In experiments on MgGeN2 (Pna21), the band gap is 4.28 eV (film, optical transmittance). HSE06@PBE gives orthorhombic MgGeN2 (#33) (under biaxial strain of -1% in the (001) plane) a theoretical band gap of 4.4 eV. DFT-PBE gives CdZnSn2O6 (R3) a theoretical band gap of 1.1 eV. MACE-MPA-0 (machine-learned potential) predicts that Zn5MgO6 (#146) has a bulk modulus K of 129 GPa. MACE-MPA-0 (machine-learned potential) gives Ge5Si6C5 (#8) (P = 12 GPa) (remark: doubtful: it relaxed to a cell whose proportions differ from the given one's by over 8%) a V/N of 13 Å3/atom. DFT (LDA) predicts that H4MgZnO4 (#12) (ε_[010] = +1.5%, uniaxial) has a V/N of 7 Å3/atom. DFT (LDA) predicts that Sn2CGe (#187) has a DOS within ~0.2 eV of EF of 0.664 states/eV per atom. PBE+D3(BJ) gives Ru2Cl3Br3 (#6) (under biaxial strain of -0.5% in the (001) plane) a unit-cell parameter a of 6.265 Å, a cell length b of 5.703 Å, a unit-cell edge length c of 10.89 Å, a volumetric mass density of 4.679 g/cm³, an average nearest-neighbor distance of 2.410 Å and a min. Ru–1NN distance of 2.358 Å. PBE+D3(BJ) predicts that a sheet of Sn3GeSSe7 (+2% biaxial strain in its plane) has a theoretical band gap of 0.6 eV. DFT-PBE predicts that InN (under biaxial strain of -3.6% in the (11-20) plane) has an energy relative to the unstrained structure of 26.01 meV atom⁻¹ and a mean in-plane stress σ∥ (positive = tensile) of -6.933 GPa. SevenNet-0 (machine-learned potential) gives Mo2WN3 (#164) a V/N of 10 Å3/atom. SCAN gives KLiAgI3 (Pmm2) a theoretical band gap of 3.0 eV. DFT-PBEsol gives BAlP2 (#160) (remark: without LO-TO splitting) a highest Γ-point phonon frequency of 706 cm-1. DFT-PBE predicts that NiPdGe2 (#31) (under biaxial strain of -1.6% in the (010) plane) has a unit-cell parameter a of 3.497 Å, a cell length b of 5.747 Å, a unit-cell edge length c of 5.995 Å, a volumetric mass density of 8.557 g/cm³, an average nearest-neighbor distance of 2.429 Å and a min. Ge–1NN distance of 2.427 Å. DFT-PBE gives a nanosheet of WNbSe4 (biaxial in-plane strain ε = +0.5%) a theoretical band gap of 0.0 eV. WC gives VNb3Ti2N6 (#8) a net magnetization of 0.0 μB/atom. Experiment gives AlYO3 (perovskite, Pnma) a formation enthalpy of -1813.4 kJ/mol (298 K). MACE-MPA-0 (machine-learned potential) gives AlYO3 (#12) a formation energy from the elements of -3.3 eV/atom.